Formula & Symmetry & Case & observed & Functional & Result \\
\hline
Nb3P & I-4 & - & - & r²SCAN & resistivity at 300 K of a square wire 8 nm wide in r2SCAN, with any correction for spin-orbit coupling 253.7 μΩ cm; Drude lifetime of the electrons at 300 K in r2SCAN, with any correction for spin-orbit coupling 6.4 fs; phonon-limited resistivity at 77 K by Ziman's formula in r2SCAN, with any correction for spin-orbit coupling 37.22 μΩ cm; plasma energy in r2SCAN, with any correction for spin-orbit coupling 1.71 eV; rise of the phonon-limited resistivity with temperature at 300 K 0.370 % per K; ratio of the highest to the lowest resistivity by direction in r2SCAN, with any correction for spin-orbit coupling 1.20 \\
beryllium vanadium oxide Be$_3$V$_2$O$_8$ & R3, no. 146 & temperature: 300 & - & HSE & lattice thermal conductivity in its best direction at 300 K by the Boltzmann equation in HSE06 12.76 W/(m K); mean lattice thermal conductivity with one isotope of each element at 300 K by the Boltzmann equation in HSE06 11.09 W/(m K); share of the heat-carrying phonons' scattering that is by four-phonon collisions at 300 K by the Boltzmann equation in HSE06 6.6 %; free path beyond which half of the heat is carried at 300 K by the Boltzmann equation in HSE06 139.9 nm; lattice thermal conductivity along a at 300 K by the Boltzmann equation in HSE06 10.25 W/(m K); lattice thermal conductivity along b at 300 K by the Boltzmann equation in HSE06 10.25 W/(m K) \\
RuPtAl2 & P4/mmm & (111) surface & - & r²SCAN & surface energy 1.97 J/m2 \\
lithium copper sulfide LiCuS$_2$ & Pnnm, no. 58 & element: Cu & - & harmonic phonons in HSE06 (as a correction to r2SCAN's) & lowest optical phonon at Γ (negative if imaginary) by HSE06 65 cm⁻¹; highest phonon at Γ without the LO shift by HSE06 396 cm⁻¹; lowest phonon among the waves that double the cell (negative if imaginary) by HSE06 47 cm⁻¹; most imaginary phonon (negative, or 0 if there is none) by HSE06 0 cm⁻¹; top of the phonon spectrum by HSE06 401 cm⁻¹; mean phonon frequency by HSE06 221 cm⁻¹ \\
zinc platinum oxide ZnPt$_2$O$_5$ & Pmn2$_1$, no. 31 & - & - & r²SCAN & lattice thermal conductivity along a at 300 K by the Boltzmann equation in r2SCAN 60.08 W/(m K); lattice thermal conductivity along b at 300 K by the Boltzmann equation in r2SCAN 11.28 W/(m K); lattice thermal conductivity along c at 300 K by the Boltzmann equation in r2SCAN 25.15 W/(m K); free path beyond which half of the heat is carried at 300 K by the Boltzmann equation in r2SCAN 72.2 nm; mean lattice thermal conductivity with one isotope of each element at 300 K by the Boltzmann equation in r2SCAN 33.85 W/(m K); share of the heat-carrying phonons' scattering that is by four-phonon collisions at 300 K by the Boltzmann equation in r2SCAN 8.4 % \\
NbSiTe & P4/nmm, no. 129 & - & - & r2SCAN+rVV10 & bulk modulus 60 GPa \\
MgNi3O4 & Pm-3m & (100) surface & - & r²SCAN & surface energy 1.14 J/m2 \\
InTaCl3 & R-3 & - & - & r2SCAN+rVV10 & formation energy -1.27 eV/atom \\
KSr$_3$Ti$_2$Ta$_2$O$_{12}$ & R-3m, no. 166 & - & - & r²SCAN & largest atomic moment 0.22 μB; magnetisation 0.00 T; size of the spin polarisation at Fermi level 0.00 %; lead of parallel spins over the best other order -5 meV per magnetic atom \\
BaPbTiNbO$_6$ & F-43m, no. 216 & - & - & r2SCAN, with independent particles & film's extinction coefficient k at 248 nm 1.54; film's refractive index n at 248 nm 3.18 \\
Ta2CoNi4 & C2/m & - & - & r²SCAN & density 12.51 g/cm³; energy above competing phases 38 meV/atom; cohesive energy 5.87 eV/atom; states at Fermi level 0.31 per eV per atom \\
Be$_2$SiO$_4$ & I-4, no. 82 & - & Be2SiO4 (R-3): band gap = 8.5 eV (single crystal, 300 K, estimate from VUV reflection and luminescence excitation spectra) & HSE & theoretical least direct gap 8.32 eV \\